DFT results

When BeSi$_{4}$O$_{9}$ [Ccc2, No. 37] is calculated with HSE06 hybrid DFT, the smallest HSE06 direct gap between the first and second conduction bands near the band edge (up to 5 eV) is 1.04 eV.
We ran r2SCAN meta-GGA on a (101)-oriented surface of Al$_{3}$F$_{11}$ [I4$_{1}$/amd, No. 141] (remark: may be polar) and found that its surface energy per unit area is 1.00 J m⁻².
When TaZnLaSrO$_{6}$ [P2$_{1}$, No. 4] is calculated with a hybrid's calculation of manganese's light (HSE06 ΔSCF on r2SCAN+U's structure, scaled to measurement), the luminescence energy of divalent manganese is 1.6 eV.
When CoMn$_{5}$V$_{4}$ [P4/m, No. 83] is calculated with r2SCAN meta-GGA, the magnetic moment per atom is 0.55 Bohr magnetons per atom.
We ran r2SCAN meta-GGA on Ni$_{14}$VSi [P4/mmm, No. 123] and found that its average volume per atom is 10.6 Å³/atom.
When CsLiZn12Al2 [Amm2] is calculated with r2SCAN+rVV10, the bulk modulus is 51 GPa.
When MnTa2O6 [P42/mnm] is calculated with r2SCAN+U, the OER overpotential is 0.81 V, the ΔG_O* − ΔG_OH* is 2.04 eV, the OH adsorption free energy is 0.29 eV and the absolute difference between 1.6 eV and the free energy change of the OH-to-O step is 0.44 eV.
When Cr3TiS6 [P-31c] is calculated with HSE06 hybrid DFT, the calculated E$_{g}$ is 1.66 eV.